## chalcopyrite CuGaTe₂, vanadium-for-Ga substitution, 1 in 10
HSE06 results
remark: doubtful: the step to a band edge, which was taken from another method's bands, may not hold here
calculated widest gap in the density of states around E_F: 1.329 eV
calculated gap between the highest occupied and lowest unoccupied levels: 1.329 eV
observed: undoped CuGaTe2 (chalcopyrite, I-42d): band gap = 1.24 eV (direct)

## ordered Mg₀.₅Hg₀.₅S, (010) slab, about 9 Å thick (on the ordered crystal's own axes), with Zn for the outermost Hg
PBEsol results
⟨d_NN⟩: 2.350 Å
geometric thickness (center to center of the outermost atoms): 7.725 Å
substituent–host nearest-neighbor distance in the film: 2.224 Å

## Ni₃Al₂ in Fdd2, (100) face, 6.3 Å film
SOGGA results
DOS within ~0.2 eV of E_F: 0.670 states/eV per atom

## PtNi₃Al₄ in I4/mmm, neutral vacancy on the Al sublattice (V(Al)) (next to 6 Al, 6 Ni and 2 Pt), 32-atom cell
HSE06 results
DOS within ~0.4 eV of E_F: 0.315 states/eV per atom

## ordered Mg₀.₄Cd₀.₂Zn₀.₄S in I4̄m2, Sb-for-S substitution (Sb(S)) (next to 2 Cd and 2 Mg), 1 in 25
PBEsol results
total spin moment per cell: 1 μ_B
highest spin magnetic moment among all atomic sites: 0.280 μ_B

## TaIr₅ in Cmmm, (010) face, 5.8 Å film
HSE06 results
work function Φ: 4.97 eV

## InSbSe₃ in P3m1, 2D slab, 1 layer
N12-SX results
calculated E_gap: 1.23 eV
observed: bulk InSbSe3 (α, orthorhombic): band gap = 1.1 eV

## ordered CuGa₀.₇₅Al₀.₂₅O₂ in P3̄m1, N-for-O substitution (N(O)) (site 1 of 4), 3.12% N
r²SCAN+D3(BJ)-ATM results
total spin moment per cell: 1 μ_B
highest spin magnetic moment among all atomic sites: 0.174 μ_B

## Mg₄NbRh₅ in P4/mmm
HSE06 results
DOS within ~0.2 eV of E_F: 0.323 states/eV per atom

## 2H-WTe₂
DD-RSH-CAM results
calculated widest gap in the density of states around E_F: 1.154 eV
calculated gap between the highest occupied and lowest unoccupied levels: 1.154 eV
observed: WTe2 (1T' monolayer, Pmn21): band gap = 0.06 eV (monolayer, film, doped, ARPES)

## BaLaGeSn in Amm2
r²SCAN+D3(BJ) results
V/N: 32.3 Å3/atom

## SrLaY₂Co in P2/m, Zr-for-La substitution (Zr(La)), 1 in 6
HISS results
DOS within ~0.4 eV of E_F: 0.840 states/eV per atom